Compound & Space group & System & Functional & Mean atomic volume [Å^3/atom] & observed \\
\hline
RhPt$_{2}$NiAl$_{4}$ & Cmmm & - & PBEsol & 13.4 & - \\
Al$_{4}$AsP$_{3}$ & P3m1 & - & PET-OMat-S (machine-learned potential) & 21.5 & - \\
Ca$_{2}$MgIn$_{3}$Zn$_{4}$ & C222 & - & PBEsol & 21.7 & - \\
OsTlCl6 & R-3m & - & r²SCAN & 27.3 & - \\
Mg$_{4}$GeSe$_{5}$ & I4/m & +1% biaxial strain in the (001) plane & PBEsol & 20.9 & - \\
CdScSe$_{2}$ & R$\bar{3}$m & - & HSE06 & 23.2 & - \\
LaAg2Sn2 & I4/mmm & - & SevenNet-l3i5 (machine-learned potential) & 25.2 & - \\
TaPdCu$_{4}$ & F$\bar{4}$3m & - & TM & 12.7 & - \\
Nb$_{2}$O$_{5}$ & P2$_{1}$/m & - & CHGNet 0.3.0+D3(BJ) (machine-learned potential) & 12.5 & Nb2O5 (C2/c): volume 11.91 Å³/atom (diffraction) \\
Sb$_{3}$Ga$_{2}$N$_{4}$As & R3m & - & HSE06 & 19.7 & - \\
ilmenite-type MgTiO$_{3}$ & - & - & r²SCAN & 10.2 & volume 10.25 Å³/atom (diffraction) \\
VCoSi & F$\bar{4}$3m & +1.6% biaxial strain in the (001) plane & PBEsol & 13.1 & unstrained VCoSi (Pnma): volume 12.23 Å³/atom (293 K, diffraction) \\
In$_{4}$GaP$_{4}$Sb & Imm2 & at 1.5 GPa & r²SCAN+SOC & 25.7 & - \\
AgInSe$_{2}$ & R$\bar{3}$m & - & MACE-MPA-0 (machine-learned potential) & 23.1 & AgInSe2 (I-42d): volume 27.27 Å³/atom (diffraction) \\
Cu$_{3}$Ge & Pm$\bar{3}$m & - & r²SCAN & 12.4 & - \\
Cd$_{4}$STe$_{3}$ & Amm2 & - & MS-PBEl & 33.0 & - \\